ordered Ge0.2Sn0.8 (No. 12), arsenic replacing tin (site 3 of 4), on 1 of 24 sublattice sites
functional: rev-vdW-DF2
average DOS within approximately ±0.4 eV of the Fermi level: 0.150 states/eV per atom

2H-carborundum, (10-10) facet, slab thickness 21.4 Å, H-passivated
functional: PBE
electron affinity: 2.5 eV

In3Ga3As4Sb2 (No. 156), selenium replacing antimony (next to 4 Ga), on 1 of 6 sublattice sites
functional: PBEsol+D3
computed largest eigenvalue gap in the neighborhood of the Fermi level: 0.325 eV

AuCu3-type YIn3 (Pm-3m)
functional: PBE
mean atomic volume: 25 Å³/atom
lab value: volume 24.33 Å³/atom (diffraction)

PbSiGe6 (Amm2)
functional: PBE
computed bandgap energy: 0.0 eV

omega-titanium, (11-20) facet, 6.8 Å thick
functional: PET-OMat-S (machine-learned potential)
γ_surf: 1.9 J/m^2
lab value: Ti (phase not stated): mean surface energy 1.69 J/m² (at the melting point)

alpha-quartz GeO2 (P3121), F substituting for O, 1 in 18
functional: PBE+D3
remark: doubtful: it includes the strain energy of another functional's geometry
ΔE_sub: 0.9 eV

TiNbAlC (No. 164), tungsten replacing titanium, on 1 of 8 sublattice sites
functional: PBEsol
remark: doubtful
ΔE_sub: 0.7 eV

NaLiO8Cl2 (No. 38)
functional: SevenNet-0 (machine-learned potential)
enthalpy of formation: -0.6 eV/atom

ordered InP0.5Sb0.5 (No. 160)
functional: PBEsol
lattice parameter a: 4.373 angstrom
cell parameter along the c axis: 21.55 angstrom
density: 5.336 g/cm^3
average distance from each atom to its closest neighbor: 2.616 angstrom
min. internuclear distance: 2.542 angstrom

GaAlO3 (No. 155)
functional: r2SCAN
Voigt–Reuss–Hill shear modulus: 129.2 GPa
E_VRH: 329.9 GPa
C11: 451.7 GPa
C12: 179.4 GPa
C13: 131.1 GPa
C33: 433.6 GPa

VCoSi (No. 216)
functional: HSE06
remark: doubtful: the run may have ended in a false, metastable or unconverged electronic or spin state
computed lowest direct band-gap energy E_dir: 1.934 eV

TiSiO4 (Cmmm), (010) surface, 12.5 Å film
functional: PBE
computed bandgap energy: 1.1 eV

ordered In0.5Al0.5Sb (No. 122), (110) facet, 9.0 Å thick
functional: revPBE+D3(BJ)
electron affinity: 3.6 eV

SrCaSbI (No. 123)
functional: PBE+D3(BJ)
remark: doubtful: it includes the strain energy of another functional's geometry
enthalpy of formation: -1.3 eV/atom

RuNiAl2 (No. 123), neutral nickel-on-aluminum antisite, 32-site supercell
functional: PBE
average DOS within approximately ±0.4 eV of the Fermi level: 0.461 states/eV per atom

GaAlNAs (No. 156), (11-20) facet, 3.6 Å thick
functional: PBE
electron affinity: 3.3 eV

Cu2PtWO6 (No. 148), neutral tungsten vacancy, 40-site supercell
functional: PBEsol
remark: doubtful: the moment doesn't fit the electron count, so bands are partly filled on this k-mesh
cell spin magnetic moment: 2.546 μB
largest single-site spin moment (m_max): 0.199 μB

C16 Zr2Rh, (101) facet, 10.5 Å thick
functional: LDA
vacuum work function: 4.0 eV

CdGeNAs (P3m1)
functional: HSE06
computed largest eigenvalue gap in the neighborhood of the Fermi level: 0.841 eV
computed energy gap between occupied and unoccupied states: 0.841 eV

MoPt (Pmma), (100) surface, 6.7 Å film
functional: WC
remark: doubtful: it includes the strain energy of another functional's geometry
γ_surf: 2.6 J/m^2

Hf2Zr2SnS10 (No. 164), neutral tin-on-zirconium antisite, 45-site supercell
functional: r2SCAN
computed energy gap between occupied and unoccupied states: 0.618 eV

Zr3CN (R3c)
functional: PBE
average DOS within approximately ±0.4 eV of the Fermi level: 0.618 states/eV per atom

CdHgI4 (P-4m2)
functional: LDA
mean atomic volume: 35 Å³/atom